Formula, Space group, System, Method, Remark, Cell volume per atom [Å³ per atom], experimental value
bcc K, -, -2.4% isotropic strain within the (110) plane, PBE+D3(BJ), -, 66.8, unstrained K (Im-3m): volume 75.62 Å³/atom (diffraction)
α-MgLiP, -, -, SCAN, -, 17.7, -
3R-InAgO2, -, +4.5% isotropic strain within the (0001) plane, CHGNet 0.3.0 (machine-learned potential), -, 16.5, unstrained InAgO2 (R-3m): volume 14.63 Å³/atom (diffraction)
L12 Al3Sc, -, -4.5% isotropic strain within the (110) plane, PBEsol, -, 15.8, -
TaAu, Pm-3m, -, PBEsol, -, 17.4, -
wurtzite ZnSe, P63mc, -, r²SCAN+D3(BJ), -, 22.2, volume 22.39 Å³/atom (diffraction)
ordered Ga0.5In0.5As, "P-4m2, no. 115", -, PBEsol, -, 25.4, -
Cu, Fm-3m, -, PBEsol, -, 11.3, volume 11.81 Å³/atom (diffraction)
face-centered cubic Pt, -, -, r²SCAN, -, 15.3, volume 15.09 Å³/atom (diffraction)
zincblende AlP, -, -1% isotropic strain within the (001) plane, PBEsol, -, 20.2, -
layered hexagonal MoMgN2, -, +2% isotropic strain within the (0001) plane, PBEsol, -, 9.9, "unstrained MoMgN2 (P63/mmc): volume 9.68 Å³/atom (298 K, diffraction)"
fcc Rh, -, -, PBE, -, 14.1, volume 13.75 Å³/atom (diffraction)
TiGe, "P63/mmc, no. 194", -, r²SCAN, doubtful, 21.4, -
B2 AlRu, "Pm-3m, no. 221", at 2.5 gigapascals, PBE, -, 13.4, AlRu (Pm-3m) at ambient pressure: volume 13.39 Å³/atom (diffraction)
3C-SiC, "F-43m, no. 216", under uniaxial strain of +2% in the [110] direction, GFN1-xTB (tight binding), -, 11.4, unstrained SiC (F-43m): volume 10.35 Å³/atom (diffraction)
ZB GaAs, -, -, LDA, -, 22.5, volume 22.59 Å³/atom (diffraction)
galena (PbS), "Fm-3m, no. 225", at 3 gigapascals, LDA, -, 23.8, "PbS (Fm-3m) at ambient pressure: volume 25.91 Å³/atom (150 K, diffraction)"
rosiaite (PbSb2O6), -, +2% isotropic strain within the (0001) plane, PET-MAD-S 1.6 (machine-learned potential), -, 15.1, unstrained PbSb2O6 (P-31m): volume 14.49 Å³/atom (diffraction)
Ni3O, "P6322, no. 182", -, r²SCAN, doubtful, 10.4, -
Al2AsSb, P-4m2, +1.5% biaxial strain in the (001) plane, PBEsol, -, 26.3, -
LuBr2, "Fm-3m, no. 225", -, AM05, -, 26.3, -
Cs2Sb2Al2O7, "P-3m1, no. 164", -, r²SCAN+rVV10, -, 19.1, -
antifluorite Li2O, -, at 5 gigapascals, PBE, -, 7.9, Li2O (Fm-3m) at ambient pressure: volume 8.18 Å³/atom (diffraction)
B2 AuY, -, -, PBEsol, -, 22.4, volume 22.54 Å³/atom (diffraction)
TiSiC2, "P-4m2, no. 115", -1% isotropic strain within the (110) plane, BLYP, -, 12.1, -
w-BN, "P63mc, no. 186", -, PBEsol, -, 5.9, BN (F-43m): volume 5.91 Å³/atom (diffraction)
diamond-cubic Ge, Fd-3m, -0.75% biaxial strain in the (001) plane, PBE, -, 23.8, "unstrained Ge (Fd-3m): volume 22.63 Å³/atom (298 K, diffraction)"
InLi, "Pm-3m, no. 221", -, r²SCAN, -, 19.2, InLi (Fd-3m): volume 19.53 Å³/atom (diffraction)
2H-Ag, -, relaxed from hcp, SCC-DFTB (tight binding), -, 19.3, volume 17.81 Å³/atom (diffraction)
2H-NbLiS2, -, -, LDA, -, 15.0, volume 15.49 Å³/atom (diffraction)
cubic BiLi3, "Fm-3m, no. 225", -, SevenNet-0 (machine-learned potential), -, 18.8, -
B32 AlLi, -, -2% isotropic strain within the (001) plane, r²SCAN, -, 15.6, -